DFT results

Task: estimate the r²SCAN+rVV10 result for ilmenite-type ZnTiO3.
Answer: volume 10.2 Å3/atom

Task: estimate the r2SCAN result for YSi2Ge2 [P-3m1].
Answer: volume 20.1 Å3/atom

Measurements on unstrained NaF (Fm-3m) find a volume of 12.44 Å³/atom (303 K, diffraction).
Task: estimate the PBEsol result for rocksalt NaF [Fm-3m] (-1.5% biaxial strain in the (111) plane).
Answer: volume 12.1 Å3/atom

When BaSiF6 (R-3m) is measured, the volume is 13.08 Å³/atom (diffraction).
Task: estimate the TM result for BaSiF6 [R-3m].
Answer: volume 12.8 Å3/atom

Task: estimate the r2SCAN result for TaW2Mo3 [P4/mmm].
Answer: volume 16.1 Å3/atom

In experiments on Li3PO4 (Pnma), the volume is 9.85 Å³/atom (diffraction).
Q: What does rVV10 give for Li3PO4 [P-3m1]?
A: The volume is 10.1 Å3/atom.

Task: estimate the LDA result for Na2HfCl2Br4 [C2/m].
Answer: volume 26.4 Å3/atom

As measured, unstrained CuInSe2 (I-42d) has a volume of 24.24 Å³/atom (diffraction).
Task: estimate the PBEsol result for chalcopyrite CuInSe2 [I-42d] (+1.6% uniaxial strain along [110]).
Answer: volume 24.2 Å3/atom

Task: estimate the r²SCAN+rVV10 result for VWS2Te2 [P3m1].
Answer: volume 21.7 Å3/atom

Q: What does r2SCAN give for Mg2CdO3 [P-3m1] (-1.6% biaxial strain in the (10-10) plane)?
A: The volume is 10.3 Å3/atom.

Task: estimate the TM result for Al4CN2O [I-42m].
Answer: volume 10.8 Å3/atom

When CaB2O4 (Pccn) is measured, the volume is 10.35 Å³/atom (diffraction).
Task: estimate the SevenNet-0 (machine-learned potential) result for CaB2O4 [Cccm].
Answer: volume 10.1 Å3/atom

Q: What does rSCAN give for HfAg2 [P6/mmm]?
A: The volume is 18.3 Å3/atom.

Q: What does MACE-MPA-0 (machine-learned potential) give for FeCo5Al3Si3 [Imm2]?
A: The volume is 10.8 Å3/atom.

Measurements on GeTe (Fm-3m) find a volume of 27.16 Å³/atom (diffraction).
Task: estimate the PBEsol result for alpha-GeTe [R3m].
Answer: volume 26.0 Å3/atom

Task: estimate the rev-vdW-DF2 result for Ca2PtIn [P4/mmm].
Answer: volume 24.4 Å3/atom

Q: What does PET-OMat-S (machine-learned potential) give for Zn3Pb2SiP6 [C2]?
A: The volume is 22.7 Å3/atom.

Q: What does MS-PBEl give for CdGaSbSe [R3m] (-3% biaxial strain in the (0001) plane)?
A: The volume is 28.0 Å3/atom.

Q: What does PBEsol give for Ti6Ru2ZnCd3 [I4mm]?
A: The volume is 16.2 Å3/atom.

Q: What does r²SCAN+D3(BJ) give for CsLi2AsBr6 [R-3]?
A: The volume is 33.5 Å3/atom.

Task: estimate the r2SCAN result for GaBP2 [P-4m2].
Answer: volume 15.6 Å3/atom

Experimentally, ZrGe2 (Cmcm) has a volume of 17.78 Å³/atom (diffraction).
Q: What does HSE06 give for ZrGe2 [Cmcm]?
A: The volume is 18.1 Å3/atom.

Q: What does SevenNet-l3i5 (machine-learned potential) give for CdCu2Zn2Se5 [R3m]?
A: The volume is 23.5 Å3/atom.

Q: What does r2SCAN give for MgZn3S4 [P-43m] (-4.5% biaxial strain in the (001) plane)?
A: The volume is 19.5 Å3/atom.

Q: What does r²SCAN+rVV10 give for La2CoCuC [P4/mmm]?
A: The volume is 20.1 Å3/atom.

Task: estimate the SG4 result for AlB4P3As2 [R3m].
Answer: volume 13.8 Å3/atom

Task: estimate the HSE06 result for LaAlTe2 [Pm] (-2.4% uniaxial strain along [001]).
Answer: volume 28.9 Å3/atom

Task: estimate the PBEsol result for AgSbSe3 [Cmcm].
Answer: volume 23.8 Å3/atom

Q: What does r2SCAN give for TaRh [P2_1/m]?
A: The volume is 15.8 Å3/atom.

Q: What does r2SCAN give for W2CuGa [Pmmm]?
A: The volume is 14.5 Å3/atom.

Task: estimate the r²SCAN+rVV10 result for antiperovskite Co4N (+2.4% biaxial strain in the (001) plane).
Answer: volume 10.4 Å3/atom

Task: estimate the MS0 result for BeAg2SnTe4 [I-42m].
Answer: volume 29.6 Å3/atom